DFT results

Crystal, Space group, Case, Method, Remark, Result, measured
Zr₃Te₄S₂, -, 2D sheet, GGA-PBE, doubtful: it includes the strain energy of another functional's geometry, energy of mixing from ZrTe2 and ZrS2 as such sheets 7.115 meV/atom, -
B2 PdMn, Pm-3m, -, PET-OMat-S (machine-learned potential), -, volume 15.2 Å³/atom, volume = 15.63 Å³/atom (diffraction)
PtNiSi₂, #99, "point defect Fe_Pt, substituted fraction x = 1/8", GGA-PBEsol, -, density of states within about 0.4 eV of the Fermi level 0.225 states/eV per atom, -
Li₃AlGa₂S₆, #5, "2D sheet, 3L", PBE+D3, -, ionization energy 6.72 eV, -
ordered Mg₀.₆Zn₀.₄O(100) surface, #12, slab thickness = 8.6 Å, TPSS, doubtful: it includes the strain energy of another functional's geometry, surface energy 2.72 J/m2, -
W2SSe3, P3m1, "Nb substituting for W (next to 3 S and 3 Se), 1 in 8", PET-OMAD-S+D3(BJ) (machine-learned potential), -, substitution energy -1.12 eV, -
Ba₂TaSnO₆, #123, "neutral point defect V_Ba (site 2 of 3), periodic cell with 40 atoms", GGA-PBEsol, -, density of states within about 0.4 eV of the Fermi level 0.112 states/eV per atom, -
Ta₂O₅, #59, -, SevenNet-l3i5 (machine-learned potential), -, volume 14.2 Å³/atom, Ta2O5 (Pmmm): volume = 12.73 Å³/atom (diffraction)
MgCd₂Cl₆, #162, "2D sheet, 1 ML", GLLB-SC, -, mean electron effective mass 0.60 m_e, -
hcp Y(11-20) surface, -, slab thickness = 3.6 Å, r²SCAN, doubtful: it includes the strain energy of another functional's geometry, surface energy 1.09 J/m2, -
SnOS(001) surface, #198, slab thickness = 8.6 Å, HSEsol, -, calculated band gap 1.58 eV, -
CdTe(110) surface, -, slab thickness = 11.5 Å, GGA-PBEsol, -, surface energy 0.28 J/m2, -